DFT results

formula; symmetry; system; functional; result; measured
ordered Ga0.5Al0.5N; P3m1; under uniaxial strain of +1.5% in the [1-100] direction, other dimensions fixed; PBEsol; "mean distance to the nearest neighbour 1.917 Å; shortest distance from Al to its first shell of neighbours 1.905 Å; longest distance from Al to its first shell of neighbours 1.921 Å"; -
Cu3 Ni1; I4/mmm; [100] axis strained uniaxially by +2%; MEAM (force field); "energy relative to the unstrained cell 1.328 meV/atom; uniaxial stress, positive in tension 1.883 GPa"; -
Mo1 S3 Se5 W3; Cm; ε_biax = +0.8% in the (100) plane; PBE+D3(BJ); volume 19.2 Å³/atom; -
BiNi2GaO6; R3; -; PBE+U; "lattice constant a 5.262 Å; lattice constant c 14.09 Å"; -
manganese telluride (MnTe); -; atomically thin sheet, in the CuTe lattice; PBE; magnetic moment 0.87 μB/atom; -
C2 Cd1 Ga1 Mn6; P4/mmm; -; SevenNet-0 (machine-learned potential); formation energy -0.07 eV/atom; -
F4 Fe1 K1 Na1; Amm2; in the KNaMnF4 lattice; HSE06; magnetic moment 0.00 μB/atom; -
Pb2SnNbO6; P4/mmm; at 5 GPa; AM05; calculated band gap 0.00 eV; -
Sc2CaHfO6; R3; -; PBE; volume 12.7 Å³/atom; -
ZrTiN2; P-6m2; -; PBEsol; formation energy -1.53 eV/atom; -
Ag9 Au1 In1 Sn1; P4mm; [001] axis strained uniaxially by +2%; PBE; calculated band gap 0.00 eV; -
Al3 Ru3 Ti2; P-4m2; ε_biax = -0.8% in the (100) plane; PBE; "density of states within about 0.2 eV of the Fermi level 0.516 states/eV per atom; energy relative to the unstrained cell 0.828 meV/atom; mean in-plane stress, positive in tension -1.089 GPa"; -
YInBN3; C2/m; -; PBEsol; density of states within about 0.4 eV of the Fermi level 0.054 states/eV per atom; -
MgS; R3m; -; PBEsol; energy relative to the P63mc structure -1.36 meV/atom; -
Ge5C3; Cm; +3% biaxial strain in the (001) plane; PBEsol; "lattice constant a 11.24 Å; lattice constant b 3.464 Å; lattice constant c 6.194 Å; density 5.550 g/cm³; mean distance to the nearest neighbour 1.925 Å; shortest distance from Ge to its first shell of neighbours 1.988 Å"; -
cubic PbTiO3; Pm-3m; started as Pm-3m; PBEsol; formation energy -2.38 eV/atom; PbTiO3 (macedonite, P4mm): formation enthalpy -1198.7 kJ/mol (298.15 K)
Pd1 Si2 Ti1; Pmc21; ε_biax = +1% in the (010) plane; PBE; volume 15.0 Å³/atom; -
Nb3AsP2; C2; +0.8% biaxial strain in the (001) plane; r2SCAN; "longest distance from P to its first shell of neighbours 2.602 Å; strain normal to the (001) plane -0.347 %"; -
LiBF4; Cmcm; -; SevenNet-0+D3(BJ) (machine-learned potential); volume 10.5 Å³/atom; LiBF4 (P3121): volume 12.67 Å³/atom (200 K, diffraction)
hafnium silicate (HfSiO4); Cmmm; at 3 GPa; MACE-MPA-0 (machine-learned potential); volume 10.1 Å³/atom; HfSiO4 (I41/amd) at ambient pressure: volume 10.73 Å³/atom (diffraction)
wurtzite cadmium sulfide; -; ε_biax = +1% in the (10-10) plane; SevenNet-l3i5+D3(BJ) (machine-learned potential); volume 25.5 Å³/atom; unstrained CdS (P63mc): volume 25.12 Å³/atom (diffraction)
Lu2GaAlO6; Cm; -; PBE0@PBE; calculated band gap 4.78 eV; -
WO3; P1; -; PBE; calculated band gap 2.72 eV; WO3 (phase not stated): band gap 2.8 eV (orthorhombic)
C1 N1 Th1; C2/m; (100) biaxial strain, ε_∥ = +2%, ε_⊥ = 0; PBEsol; "energy relative to the unstrained cell 9.978 meV/atom; mean in-plane stress, positive in tension 4.622 GPa"; -